Simulation summary

In experiments on TmZn (Pm-3m), the bulk modulus is 70.7 GPa (300 K).
Q: What does vdW-DF-cx give for TmZn (space group Pm-3m)?
A: The bulk modulus is 72 GPa.

Experiment gives TiNiSn (F-43m) a bulk modulus of 124.9 GPa.
Task: estimate the r2SCAN+D4 result for half-Heusler TiNiSn (space group F-43m).
Answer: bulk modulus 140 GPa

Q: What does DFT-PBEsol give for monoclinic cesium dihydrogen phosphate (space group P2_1/m)?
A: The bulk modulus is 24 GPa.

Experiment gives Nb3Sn (Pm-3n) a bulk modulus of 160 GPa (300 K).
Task: estimate the rev-vdW-DF2 result for A15 niobium-tin.
Answer: bulk modulus 171 GPa

When RbBH4 (Fm-3m) is measured, the bulk modulus is 14.5 GPa.
Task: estimate the RPA result for cubic rubidium borohydride (space group F-43m) (single point on the r2SCAN geometry).
Answer: bulk modulus 16 GPa

Experiment gives BeTe (F-43m) a bulk modulus of 66.8 GPa (zinc blende (B3), powder, 300 K).
Q: What does r2SCAN0 give for B3 beryllium telluride?
A: The bulk modulus is 62 GPa.

Measurements on MgCO3 (R-3c) find a bulk modulus of 107 GPa (calcite structure, powder, 300 K, high-pressure energy-dispersive XRD).
Q: What does B3LYP give for magnesite (magnesium carbonate) (space group R-3c)?
A: The bulk modulus is 110 GPa.

Experiment gives CuAl2 (I4/mcm) a bulk modulus of 113.4 GPa (4.2 K, ultrasonic pulse-echo).
Task: estimate the DFT-PBEsol result for theta-copper dialuminide.
Answer: bulk modulus 110 GPa

Measurements on MgAl2O4 (Fd-3m) find a bulk modulus of 197 GPa (spinel).
Q: What does LAK give for magnesium aluminate spinel?
A: The bulk modulus is 203 GPa.

Experimentally, Ni2Si (Pnma) has a bulk modulus of 147 GPa (orthorhombic Pbnm, x-ray diffraction).
Q: What does vdW-DF2 give for dinickel silicide (Ni2Si) (space group Pnma) (remark: it relaxed far from the starting structure)?
A: The bulk modulus is 145 GPa.

Experimentally, ZnSb (Pbca) has a bulk modulus of 54.75 GPa (single crystal, 300 K, Hill average of ultrasonic elastic constants).
Task: estimate the optB86b-vdW result for CdSb-type zinc monoantimonide.
Answer: bulk modulus 51 GPa

Experimentally, MgS (Fm-3m) has a bulk modulus of 78.9 GPa (powder, high-pressure equation of state).
Task: estimate the r2SCAN+rVV10 result for rock-salt MgS (space group Fm-3m).
Answer: bulk modulus 82 GPa

When RbCl (Fm-3m) is measured, the bulk modulus is 15.6 GPa (ultrasonic).
Task: estimate the PET-OMat, Reuss's bound at 300 K, on a structure that the potential relaxed and DFT didn't result for rock-salt rubidium chloride.
Answer: bulk modulus 12 GPa

In experiments on CaZrO3 (Pnma), the bulk modulus is 154 GPa.
Q: What does PBE+D3 give for orthorhombic perovskite calcium zirconate?
A: The bulk modulus is 156 GPa.

Experimentally, Ir (Fm-3m) has a bulk modulus of 362 GPa.
Task: estimate the vdW-DF-cx result for fcc Ir (space group Fm-3m).
Answer: bulk modulus 383 GPa

Q: What does B3LYP give for hexavanadium tridecaoxide (V6O13) (space group C2/m)?
A: The bulk modulus is 155 GPa.